We ran PBEsol on spinel CdCr2Se4 in Fd-3m and found that its Poisson's ratio (Hill average) is 0.347, its longitudinal speed of sound in a polycrystal is 4.355 km/s, its transverse speed of sound in a polycrystal is 2.106 km/s and its elastic Debye temperature is 252.5 K. When it is measured, the Debye temperature is 237 K (polycrystal, calorimetric, low-temperature heat capacity).